We ran DFT-PBE on Pb₄SeTe₃ [R3̄m] (+1.5% uniaxial deformation along [112̄0]) and found that its mean atomic volume is 34.1 A^3/atom. We ran DFT-PBE on dhcp aluminium [P6₃/mmc] (remark: doubtful) and found that its average band velocity magnitude at E_F is 13.03 10⁵ m/s. We ran DFT-PBEsol on NaCl-type sodium bromide and found that its calculated electronic band gap is 4.08 eV. In the lab, NaBr (Fm-3m) shows a band gap of 7.1 eV. We ran DFT-PBEsol on wurtzite gallium monoarsenide (under biaxial strain of +1.5% in the (0001) plane) and found that its mean atomic volume is 23.6 A^3/atom. Measurements on unstrained GaAs (F-43m) find a volume of 22.59 Å³/atom (diffraction). We ran CHGNet 0.3.0 (machine-learned potential) on scheelite-type hafnium germanate (+4.5% shear deformation between [100] and [001]) and found that its strain energy per atom is 3.597 meV atom⁻¹ and its shear stress is 2.373 GPa. We ran DFT-PBEsol on an ultrathin sheet of MoSe₄W (uniaxial ε = +1.6% along the shortest lattice translation) and found that its in-plane lateral strain is -0.321 %. We ran optB88-vdW on AuPd₂ [Cmcm] (P = 2 GPa) and found that its calculated electronic band gap is 0.00 eV. When Ru₃Si [Fm3̄m] (constrained to the Fe₃Si lattice) is calculated with SevenNet-l3i5 (machine-learned potential), the minimum optical phonon frequency ω_min at the Γ point (imaginary modes negative) is 223.1 1/cm. When AgCuHgI₄ [P222] (ε_biax = +2.4% in the (100) plane, all other strains zero) is calculated with GFN1-xTB (tight binding) (remark: without LO-TO splitting), the top zone-centre optical mode is 171 1/cm. When AlGa₃In₄N₇P [Pm] (under biaxial strain of +4.5% in the (001) plane) is calculated with GFN1-xTB (tight binding), the mean atomic volume is 16.6 A^3/atom. We ran rSCAN on LaPt5 [P6/mmm] and found that its density of states within about 0.2 eV of the Fermi energy is 0.694 states/eV per atom. When a sheet of GaBCO (on the lattice of AlBCO) is calculated with DFT-HSE06, the calculated electronic band gap is 2.75 eV.